GGA-PBEsol predicts that MnS2 (space group Fd-3m) (+1.5% uniaxial strain along [111]) has a total magnetic moment per atom of 0.94 μB/atom. GGA-PBEsol gives CrTiN$_{2}$ (space group P4/mmm, no. 123) (+3.6% strain along the [001] axis, no transverse cell relaxation) a total magnetic moment per atom of 0.61 μB/atom. PBE+U predicts that MnZnSi$_{2}$O$_{6}$ (space group C2/c, no. 15) has a total magnetic moment per atom of 0.00 μB/atom. GGA-PBEsol gives inverse Heusler Mn$_{2}$CoGe (+1% strain along the [001] axis, no transverse cell relaxation) (remark: doubtful) a total magnetic moment per atom of 0.75 μB/atom. Experimentally, unstrained Mn2CoGe (F-43m) has a saturation moment per atom of 0.7475 μB (polycrystal, 5 K, SQUID). DFT-LDA predicts that a 2D form of TiVP$_{2}$S$_{6}$ has a total magnetic moment per atom of 0.10 μB/atom. GGA-PBE predicts that Be$_{15}$Nb$_{6}$Ni$_{8}$ (space group Fm$\bar{3}$m, no. 225) has a total magnetic moment per atom of 0.00 μB/atom. GGA-PBE predicts that Sc2Mn12P7 (space group P-6) has a total magnetic moment per atom of 0.90 μB/atom. DFT-LDA gives Ba$_{2}$TiRuO$_{6}$ (space group P4/mmm, no. 123) (under biaxial strain of -1% in the (001) plane) (remark: doubtful) a total magnetic moment per atom of 0.00 μB/atom. GGA-PBEsol gives Co$_{2}$GeSi (space group Pmn2$_{1}$, no. 31) a total magnetic moment per atom of 0.14 μB/atom. rev-vdW-DF2 gives RbMoIn$_{2}$F$_{6}$ (space group Fm$\bar{3}$m, no. 225) a total magnetic moment per atom of 0.30 μB/atom. r²SCAN predicts that rhombohedral bismuth ferrite (space group R3c, no. 161) (under biaxial strain of +2.25% in the (0001) plane, other dimensions fixed) has a total magnetic moment per atom of 0.00 μB/atom. Experiment gives BiFeO3 (perovskite) a saturation moment per atom of 0.01 μB (in a saturating field, 5 K, weak ferromagnetism of canted antiferromagnet, epitaxial film, SQUID magnetometry). r²SCAN gives Sr$_{3}$NiNb$_{2}$O$_{9}$ (strontium nickel niobate) (space group P$\bar{3}$m1, no. 164) a total magnetic moment per atom of 0.13 μB/atom.